Computed values

orthorhombic SbNiO₃ (Pnma, no. 62) | PBEsol (remark: not the ground state; doubtful) | formation energy: -1.0 eV/atom
Mo2RuNiSi2 (Ima2) | PBEsol | formation energy: -0.1 eV/atom
PdPt7Sn (Imm2) | WC (remark: doubtful: it includes the strain energy of another functional's geometry) | formation energy: -0.2 eV/atom
monoclinic In₃Ga₃PSb₅ (Pm, no. 6) | PBEsol | formation energy: -0.1 eV/atom
tetragonal Rh₅Pt₃ (I-4m2, no. 119) | RPA@PBEsol (remark: doubtful: it includes the strain energy of another functional's geometry) | formation energy: 0.0 eV/atom
Ta5Pd2 (I4/mmm) | LAK (remark: doubtful: it includes the strain energy of another functional's geometry) | formation energy: -0.2 eV/atom
rhombohedral BAl₆P₆Sb (R3m, no. 160) | MACE-MPA-0 (machine-learned potential) | formation energy: -0.4 eV/atom
hexagonal Sc₃CoAl (P6₃/mmc, no. 194) | r²SCAN | formation energy: -0.2 eV/atom
Pb2Ca2Sb2Se (I4/mmm) | PBEsol | formation energy: -0.5 eV/atom
rock-salt LaSb (Fm-3m, no. 225) | BEEF-vdW | formation energy: -1.3 eV/atom [observed: formation enthalpy = -261.1 kJ/mol (300 K, direct-reaction isoperibol calorimetry)]
tetragonal CoPtRu₂Al₄ (P4mm, no. 99) | MS0 (remark: doubtful: it includes the strain energy of another functional's geometry) | formation energy: -0.9 eV/atom
Al2PAs (R-3m) | PBEsol | formation energy: -0.2 eV/atom